Task: estimate the rigid-ion Morse (force field) result for GeO₄Si (No. 65) (-2.25% biaxial strain in the (001) plane).
Answer: cell volume per atom 8.6 Å³ per atom

Q: What does PBEsol give for RbW2O6 (Fm-3m) (+1.5% biaxial strain in the (001) plane)?
A: The cell volume per atom is 13.3 Å³ per atom.

Q: What does r2SCAN give for Ga₃P₂Sb (No. 119)?
A: The cell volume per atom is 23.1 Å³ per atom.

Q: What does PET-OMAD-S (machine-learned potential) give for La₂O₆W (No. 121)?
A: The cell volume per atom is 17.0 Å³ per atom.
In the lab, La2O6W (Pmn21) shows a volume of 15.04 Å³/atom (298 K, diffraction).

Q: What does PBEsol give for hedenbergite (CaFeO₆Si₂)?
A: The cell volume per atom is 11.0 Å³ per atom.
Measurements on it find a volume of 11.35 Å³/atom (diffraction).

Q: What does PBEsol give for InGaPAs (P3m1)?
A: The cell volume per atom is 24.0 Å³ per atom.

Q: What does LDA give for O₂PbSn (No. 99)?
A: The cell volume per atom is 18.0 Å³ per atom.

Task: estimate the r²SCAN+D3(BJ) result for AsGa₂In₂N₃ (No. 156) (at 4 GPa).
Answer: cell volume per atom 15.3 Å³ per atom

Q: What does r2SCAN give for lonsdaleite-type Sn (-3% biaxial strain in the (11-20) plane)?
A: The cell volume per atom is 33.9 Å³ per atom.
When unstrained Sn (I41/amd) is measured, the volume is 27.06 Å³/atom (298 K, diffraction).

Task: estimate the PBE result for HfO₄Ti (No. 119) (at 5 GPa).
Answer: cell volume per atom 12.6 Å³ per atom

Task: estimate the PET-OMAD-S (machine-learned potential) result for O₂W (No. 154) (at 9 GPa).
Answer: cell volume per atom 10.0 Å³ per atom
Experiment gives O2W (P21/c) at ambient pressure a volume of 11.09 Å³/atom (diffraction).

Task: estimate the PBEsol result for Bi₂NbO₈Ta (No. 6) (+1.5% uniaxial strain along [100]).
Answer: cell volume per atom 14.1 Å³ per atom